Computed values

Crystal, Space group, Case, Method, Remark, Result, experiment
HfS2 (hafnium sulfide), #227, -, r2SCAN, doubtful, volume 23.0 Å³ per atom, -
Ba2AgO4 (barium silver oxide), #139, -, optB86b-vdW, -, density of states within about 0.2 eV of the Fermi level 0.248 states/eV per atom, -
intermetallic Au2In2SnBi, #8, -, HSE06, -, density of states within about 0.4 eV of the Fermi level 0.371 states/eV per atom; energy of mixing from AuInBi and AuInSn in the R-3m structure 5.666 meV/atom, -
SrMg2PtGe (strontium magnesium platinum germanide), #107, "(100) facet, 6.6 Å slab", HSE06, -, density of states within about 0.2 eV of the Fermi level 0.409 states/eV per atom, -
Cs3Li3As2, R-3m, "S substituting for As, 1 in 8", HSE06, doubtful: it includes the strain energy of another functional's geometry, substitution energy -0.50 eV, -
Sr3GeO, #62, -, HSE06, -, volume 25.8 Å³ per atom, volume = 25.73 Å³/atom (diffraction)
intermetallic MnAl, #123, "(101) facet, 10.7 Å slab", r2SCAN, -, work function 4.71 eV, -
Cu3Ga3Se2Te4, #5, -, HSE06, -, lattice constant a 35.58 Å; lattice constant b 5.948 Å; lattice constant c 5.919 Å; β of the conventional cell 99.22 °, -